DFT-r2SCAN gives K<sub>2</sub>RaPtO<sub>4</sub> (I-4m2) a magnetic moment of 0.00 μB per atom.
DFT-r2SCAN gives Sr<sub>8</sub>Ca<sub>2</sub>Ag (Immm) a magnetic moment of 0.09 μB per atom.
r2SCAN+rVV10 predicts that RbGdCdSe<sub>3</sub> (Cmcm) has a magnetic moment of 0.00 μB per atom.
DFT-r2SCAN predicts that LaCu<sub>3</sub>Pd<sub>4</sub>O<sub>12</sub> (Im-3) has a magnetic moment of 0.17 μB per atom.
DFT-r2SCAN predicts that Ti<sub>4</sub>PdAl<sub>5</sub> (P4/mmm) has a magnetic moment of 0.00 μB per atom.
r2SCAN+rVV10 gives C<sub>6</sub>H<sub>8</sub>Mn<sub>3</sub>O<sub>10</sub>P<sub>2</sub> (P2<sub>1</sub>/c) a magnetic moment of 0.17 μB per atom.
r2SCAN+U gives MnP<sub>2</sub>O<sub>8</sub> (C2/c) a magnetic moment of 0.00 μB per atom.
r2SCAN+rVV10 gives La2Ag5Cl12 (P-1) a magnetic moment of 0.00 μB per atom.
DFT-r2SCAN gives MnFe (P4/nmm) a magnetic moment of 0.00 μB per atom.
DFT-r2SCAN predicts that CrCuAl (P4/nmm) has a magnetic moment of 0.00 μB per atom.
DFT-r2SCAN gives Zr<sub>3</sub>Ni<sub>6</sub>Si<sub>2</sub> (Im-3m) a magnetic moment of 0.08 μB per atom.
r2SCAN+rVV10 predicts that CsYbCoS<sub>3</sub> (Cmcm) has a magnetic moment of 0.00 μB per atom.
DFT-r2SCAN predicts that ScZnAl (P6<sub>3</sub>/mmc) has a magnetic moment of 0.07 μB per atom.
DFT-r2SCAN gives MnCo<sub>3</sub> (P4/mmm) a magnetic moment of 2.29 μB per atom. As measured, Co0.75Mn0.25 (alloy, Fm-3m) has a saturation moment per atom of 0.5 μB (magnetisation).
DFT-r2SCAN predicts that tetragonal CrB has a magnetic moment of 0.00 μB per atom.
DFT-r2SCAN predicts that α-MnTe has a magnetic moment of 0.00 μB per atom.
DFT-r2SCAN predicts that MoFe<sub>6</sub>Al<sub>5</sub> (Cmmm) has a magnetic moment of 0.00 μB per atom.
DFT-r2SCAN predicts that Li3Cr2NpS6 (C2/m) has a magnetic moment of 0.00 μB per atom.
DFT-r2SCAN gives NbCo7 (Fm-3m) a magnetic moment of 1.21 μB per atom.
r2SCAN+rVV10 predicts that Fr4USe4 (No. 121) has a magnetic moment of 0.22 μB per atom.
DFT-r2SCAN predicts that NbMnRuGe (F-43m) has a magnetic moment of 0.00 μB per atom.
r2SCAN+rVV10 gives Cu2NiGeTe4 (I-42m) a magnetic moment of 0.00 μB per atom.
DFT-r2SCAN gives NiPd<sub>14</sub>Ag (Amm2) a magnetic moment of 0.38 μB per atom.
r2SCAN+U predicts that Sc<sub>2</sub>GaVO<sub>6</sub> (R3) has a magnetic moment of 0.00 μB per atom.